Calculations on BaSnO2Te (space group P4/mmm) with PBE+D3(BJ) yield a calculated E_gap of 0.00 eV.
With GGA-PBEsol, we obtain for Ti3Ta3Al2C4 (space group P-3m1) (biaxially strained by +0.8% in the (11-20) plane) a calculated E_gap of 0.00 eV.
Calculations on Ag2AuCl3 (space group P-3m1) with PBE+D3 (remark: doubtful: so small a gap may close between the k-points) yield a calculated E_gap of 0.02 eV.
Calculations on Ni2AgSn (space group Fm-3m) (biaxially strained by +0.8% in the (111) plane) with r²SCAN yield a calculated E_gap of 0.00 eV.
With GW (G₀W₀@PBE), we obtain for rutile hafnia (space group P4_2/mnm) a calculated E_gap of 5.75 eV. In experiments on HfO2 (amorphous), the band gap is 5.7 eV (electron energy loss spectroscopy).
With LDA, we obtain for ScInAl2N4 (space group P3m1) a calculated E_gap of 1.60 eV.
With PBEsol+SOC, we obtain for Pt2Al3 (space group P-3m1) (on the lattice of Pt2Ga3) a calculated E_gap of 0.00 eV.
With HSE, we obtain for ZrSn2GeSi2N8 (space group Pm) (-4.5% axial strain in the [001] direction) a calculated E_gap of 2.66 eV.
Calculations on α-GeTe (space group R3m) (+1.5% biaxial strain in the (0001) plane) with HSE06@PBE yield a calculated E_gap of 0.69 eV. In the lab, unstrained GeTe (R3m) shows an optical gap of 0.5 eV.
Calculations on ZnGaAlO4 (space group Imma) with HSE06@PBE yield a calculated E_gap of 5.02 eV.
Calculations on Ga2AlP3 (space group R3) with MS2 yield a calculated E_gap of 1.95 eV.
With GGA-PBE, we obtain for ZrHfC2 (space group P4/mmm) (at the lattice parameters of ZrTiC2) a calculated E_gap of 0.00 eV.
Calculations on TaNbO5 (space group Pmn2_1) (+3% axial strain in the [001] direction) with HSE06@PBE yield a calculated E_gap of 4.03 eV.
Calculations on delafossite ScCuO2 (space group R-3m) (+2.25% shear strain between [11-20] and [1-100]) with HSE06+D3(BJ)-ATM yield a calculated E_gap of 3.54 eV. Measurements on unstrained ScCuO2 (3-layer polytype, R-3m) find an optical gap of 3.88 eV (powder, UV-vis absorption spectra).
With GGA-PBEsol, we obtain for PtCoSi (space group P63/mmc) a calculated E_gap of 0.00 eV.
With GGA-PBE, we obtain for Mg3Al2N4 (space group C2/c) (+3% biaxial strain in (100), no Poisson relaxation) a calculated E_gap of 2.27 eV.
With HSE06@PBE, we obtain for SrPbPI (space group Pmm2) a calculated E_gap of 0.60 eV.
Calculations on Cd2Sn2AsP3 (space group Cm) with HSE03 yield a calculated E_gap of 0.18 eV.
With HSE06@PBE, we obtain for GeSi5C6 (space group P3m1) (-1.5% axial strain in the [11-20] direction) a calculated E_gap of 2.43 eV.
With r²SCAN, we obtain for HZO (space group Pc) a calculated E_gap of 4.32 eV.
With HSEsol, we obtain for GeC7 (space group P-43m) (biaxially strained by +1% in the (001) plane) a calculated E_gap of 3.05 eV.
With LDA, we obtain for IrCoSi2 (space group P21) a calculated E_gap of 0.00 eV.
Calculations on WV6N7 (space group R-3) with r²SCAN yield a calculated E_gap of 0.00 eV.
Calculations on half-Heusler zirconium nickel tin (space group F-43m) (biaxially strained by -1% in the (001) plane) with GW (G₀W₀@PBE) yield a calculated E_gap of 1.00 eV. Measurements on unstrained ZrNiSn (half-Heusler, F-43m) find a band gap of 0.45 eV (single crystal, optical reflectivity with Kramers-Kronig analysis).